Simulation summary

r²SCAN gives ZrMnGe (space group P-62m) a volume of 17.2 Å³/atom. r²SCAN predicts that CdInGaTe4 (space group I-4) has a volume of 34.3 Å³/atom. r2SCAN+rVV10 predicts that YRhIn (space group P-62m) has a volume of 20.9 Å³/atom. r²SCAN predicts that RbK2Mg2F7 (space group I4/mmm) has a volume of 14.2 Å³/atom. Experiment gives NiCr2O4 (I41/amd) a volume of 10.22 Å³/atom (200 K, diffraction). r2SCAN+U predicts that NiCr2O4 (space group P2/m) has a volume of 10.1 Å³/atom. Experimentally, CrN (Fm-3m) has a volume of 8.92 Å³/atom (diffraction). PBE predicts that CrN (space group R-3m) has a volume of 8.1 Å³/atom. r²SCAN gives LiCa2Si2 (space group P4/mbm) a volume of 23.7 Å³/atom. r2SCAN+U+rVV10 predicts that K3Fe2Cl9 (space group Cm) has a volume of 24.6 Å³/atom. r²SCAN gives Ca2CdTeO6 (space group P2_1/c) a volume of 12.8 Å³/atom. PBE predicts that ThI2Cl2 (space group I4122) has a volume of 46.2 Å³/atom. r²SCAN predicts that LuPaRh2 (space group P2_1/m) has a volume of 20.6 Å³/atom. r²SCAN gives Ra5Bi2O9Cl2 (space group R-3m) a volume of 23.4 Å³/atom. Experiment gives ThMn2Si2 (I4/mmm) a volume of 16.70 Å³/atom (diffraction). r2SCAN+rVV10 gives ThMn2Si2 (space group I4/mmm) a volume of 17.5 Å³/atom. Measurements on Mg3As2 (Pn-3m) find a volume of 22.70 Å³/atom (diffraction). r²SCAN gives beta-Mg3As2 a volume of 21.2 Å³/atom. PBE predicts that InHfTaO6 (space group P4_2nm) has a volume of 12.7 Å³/atom. r²SCAN predicts that Ca4La2Au2Cd (space group Immm) has a volume of 31.5 Å³/atom. r²SCAN predicts that Na5Mn4Fe2Sb6 (space group P1) has a volume of 25.3 Å³/atom. r2SCANh gives Sc3AlO6 (space group R3) a volume of 10.7 Å³/atom. r²SCAN gives Li2Mg5Ni3O10 (space group P-1) a volume of 8.9 Å³/atom. r2SCAN+rVV10 gives ThHfBr2Cl6 (space group C2) a volume of 28.8 Å³/atom. Measurements on TeO3 (R-3c) find a volume of 11.35 Å³/atom (diffraction). PBE gives TeO3 (space group P41) a volume of 17.6 Å³/atom. r²SCAN gives CrOsO4 (space group Cmmm) a volume of 10.2 Å³/atom. r²SCAN predicts that Ca2Zn3Ge (space group P6/mmm) has a volume of 20.9 Å³/atom. r²SCAN predicts that LaPtAlSi2 (space group I4mm) has a volume of 19.1 Å³/atom.